Calculated properties

crystal, space group, case, theory, remark, result, observed
β-Y2Si2O7, #12, "Cr atom occupying a Si lattice site (CrSi), Cr doping level: 16.7%", HSE12, -, calculated max. energy gap near E_F 4.869 eV; calculated ε(lowest unoccupied) − ε(highest occupied) 4.869 eV; net μ_spin per cell 2 Bohr magnetons; maximum site-projected spin moment 1.633 Bohr magnetons, -
NiAs-type MgTe, P63/mmc, "Si substituting for Mg, 6.25% Si", GLLB-SC, -, calculated max. energy gap near E_F 1.983 eV; calculated ε(lowest unoccupied) − ε(highest occupied) 1.983 eV, undoped MgTe (phase not stated): band gap = 3.49 eV
post-perovskite MgGeO3, Cmcm, -, DD-r2SCANH, -, calculated max. energy gap near E_F 6.288 eV; calculated ε(lowest unoccupied) − ε(highest occupied) 6.288 eV, "MgGeO3 (Pbca): optical gap = 5.68 eV (polycrystal, 295 K, diffuse reflectance)"
Cd5Zn3S7Se, P3m1, "P substituting for S (site 5 of 7), 1 in 21", HSE06, "doubtful: the run may have ended in a false, metastable or unconverged electronic or spin state", calculated max. energy gap near E_F 1.781 eV; net μ_spin per cell 0.000 Bohr magnetons; maximum site-projected spin moment 0.108 Bohr magnetons, -
Ba2Se3, Cmc21, "neutral Se vacancy (site 3 of 3), 30-atom cell", HSE06, -, calculated max. energy gap near E_F 2.349 eV; calculated ε(lowest unoccupied) − ε(highest occupied) 2.349 eV, -
InAl3P3As, Amm2, "C substituting for P (next to 3 Al and 1 In), 1 in 12", r2SCAN, -, calculated max. energy gap near E_F 0.998 eV; calculated ε(lowest unoccupied) − ε(highest occupied) 0.000 eV, -
Sn2CN2O, #56, -, DD-r2SCANH, -, calculated max. energy gap near E_F 2.502 eV; calculated ε(lowest unoccupied) − ε(highest occupied) 2.502 eV, -
GaIn5P3As3, #8, "neutral F at an interstitial site (F_i), 36-atom host supercell", HSE06, -, calculated max. energy gap near E_F 0.934 eV; calculated ε(lowest unoccupied) − ε(highest occupied) 0.000 eV, -
Sc2Sr2O5, #12, "neutral O self-interstitial (O_i), 36-atom host supercell", HSE06, -, calculated max. energy gap near E_F 5.523 eV; calculated ε(lowest unoccupied) − ε(highest occupied) 5.523 eV, -
ZnCd4STe4, #8, -, HSE06, -, calculated max. energy gap near E_F 1.470 eV; calculated ε(lowest unoccupied) − ε(highest occupied) 1.470 eV, -
Cd2SeTe, #25, "neutral Cd vacancy (VCd) (site 5 of 6), 24-atom host supercell", MS0, doubtful, calculated max. energy gap near E_F 0.807 eV, -
Hf2Sr3O7, #68, -, HSE06, -, calculated max. energy gap near E_F 5.710 eV; calculated ε(lowest unoccupied) − ε(highest occupied) 5.710 eV, -